Calculated properties

According to r2SCAN+rVV10, rhombohedral tantalum gallium germanide (Ta₂GaGe) (space group R3m) has an average DOS within approximately ±0.2 eV of the Fermi level of 0.564 states/eV per atom and a mean Fermi velocity ⟨v_F⟩ of 5.447 10⁵ m/s.
According to r2SCAN, BaCaZn (space group I4mm) has an average DOS within approximately ±0.2 eV of the Fermi level of 0.931 states/eV per atom, a mean Fermi velocity ⟨v_F⟩ of 3.754 10⁵ m/s, an orientationally averaged unscreened plasma frequency of 3.469 eV, an in-plane Drude plasma frequency of 3.482 eV, an intraband plasma energy for polarisation parallel to the c axis of 3.441 eV and a (ρλ)_avg over directions of 17.89 10⁻¹⁶ Ω m².
According to HSE06, TaRuIrAl (space group Pmmm) has an average DOS within approximately ±0.2 eV of the Fermi level of 0.286 states/eV per atom and a mean Fermi velocity ⟨v_F⟩ of 7.787 10⁵ m/s.
At the LDA level, tetragonal intermetallic TaCu₂Zn₃ (space group P4/mmm) shows an average DOS within approximately ±0.2 eV of the Fermi level of 0.374 states/eV per atom.
According to vdW-DF3-opt1, orthorhombic vanadium titanium carbide (V₃TiC₄) (space group Cmmm) has an average DOS within approximately ±0.2 eV of the Fermi level of 0.511 states/eV per atom.
At the TASK level, tetragonal zirconium copper arsenide (Zr₂CuAs₄) (space group P-4m2) shows an average DOS within approximately ±0.2 eV of the Fermi level of 0.175 states/eV per atom.
According to PBEsol, BaSr (space group Pmmn) has an average DOS within approximately ±0.2 eV of the Fermi level of 1.475 states/eV per atom, a mean Fermi velocity ⟨v_F⟩ of 2.043 10⁵ m/s, an orientationally averaged unscreened plasma frequency of 1.786 eV and a (ρλ)_avg over directions of 36.22 10⁻¹⁶ Ω m².
According to r2SCAN+rVV10, tetragonal intermetallic SrAg₂Al₂ (space group I4/mmm) has an average DOS within approximately ±0.2 eV of the Fermi level of 0.447 states/eV per atom.
At the HSE06 level, tetragonal aluminium phosphide (space group I4mm) shows an average DOS within approximately ±0.2 eV of the Fermi level of 0.215 states/eV per atom and a mean Fermi velocity ⟨v_F⟩ of 7.811 10⁵ m/s.
At the SCAN level, NiB (space group I41/amd) shows an average DOS within approximately ±0.2 eV of the Fermi level of 0.555 states/eV per atom and an energy per atom referenced to the Cmcm structure of 16.92 meV per atom.
According to WC, tetragonal intermetallic CoPt₂Cu (space group P4/mmm) has an average DOS within approximately ±0.2 eV of the Fermi level of 0.742 states/eV per atom, a mean Fermi velocity ⟨v_F⟩ of 4.285 10⁵ m/s, a spin polarization near E_F of -45.73 % and a maximum atom-resolved spin moment of 1.989 Bohr magnetons.
At the HSE06 level, Pb2CGe (space group P63mc) shows an average DOS within approximately ±0.2 eV of the Fermi level of 0.251 states/eV per atom.
At the PBEsol level, TiCu3Al4 (space group P4/mmm) (on the lattice of TiCu3Zn4) shows an average DOS within approximately ±0.2 eV of the Fermi level of 0.571 states/eV per atom.
At the r2SCAN+SOC level, YZrAg2 (space group Amm2) shows an average DOS within approximately ±0.2 eV of the Fermi level of 1.184 states/eV per atom and a mean Fermi velocity ⟨v_F⟩ of 2.048 10⁵ m/s.
At the LDA level, WAl (space group Pmma) shows an average DOS within approximately ±0.2 eV of the Fermi level of 0.474 states/eV per atom and a mean Fermi velocity ⟨v_F⟩ of 5.799 10⁵ m/s.
According to HSE06, tetragonal yttrium ruthenium silicide (YRuSi) (space group P4/nmm) has an average DOS within approximately ±0.2 eV of the Fermi level of 0.480 states/eV per atom, a Hill shear modulus of 68.83 GPa, a VRH-averaged elastic modulus E of 170.9 GPa, an elastic constant C11 of 241.7 GPa, an elastic constant C12 of 81.49 GPa and an elastic constant C13 of 62.79 GPa.
According to PBEsol, trigonal lutetium zirconium nitride (LuZr₂N₃) (space group P-3m1) has an average DOS within approximately ±0.2 eV of the Fermi level of 0.255 states/eV per atom, a Hill shear modulus of 165.2 GPa, a VRH-averaged elastic modulus E of 403.6 GPa, an elastic constant C11 of 451.1 GPa, an elastic constant C12 of 124.7 GPa and an elastic constant C13 of 146.3 GPa.
At the LDA level, orthorhombic Sc₃SeTe₂ (space group Immm) shows an average DOS within approximately ±0.2 eV of the Fermi level of 0.612 states/eV per atom.
At the r2SCAN+rVV10 level, tetragonal strontium copper oxide (Sr₂CuO₄) (space group I4/mmm) shows an average DOS within approximately ±0.2 eV of the Fermi level of 0.300 states/eV per atom.
According to PBEsol, A15 V₃Ge (applied [001]–[110] shear of +1.2%) has an average DOS within approximately ±0.2 eV of the Fermi level of 1.543 states/eV per atom, an E_strain of 0.016 meV per atom and a τ_shear of 0.371 GPa.
At the MS0 level, orthorhombic intermetallic NbTaV (space group Imma) shows an average DOS within approximately ±0.2 eV of the Fermi level of 1.104 states/eV per atom.
Measurements on Sr2FeWO6 (P21/c) find an ordered moment of 3.86 μB (for Fe, 10 K, neutron powder diffraction). According to PBEsol+SOC, Sr2FeWO6 (space group Fm-3m) has an average DOS within approximately ±0.2 eV of the Fermi level of 0.202 states/eV per atom, a maximum atom-resolved spin moment of 3.659 Bohr magnetons and a maximum absolute site-resolved orbital moment m_orb of 0.086 Bohr magnetons.
At the SCAN level, tetragonal Y₂SbSe (space group P4/mmm) shows an average DOS within approximately ±0.2 eV of the Fermi level of 0.348 states/eV per atom and a mean Fermi velocity ⟨v_F⟩ of 7.317 10⁵ m/s.
According to LDA, AuInSn (space group P63mc) has an average DOS within approximately ±0.2 eV of the Fermi level of 0.432 states/eV per atom.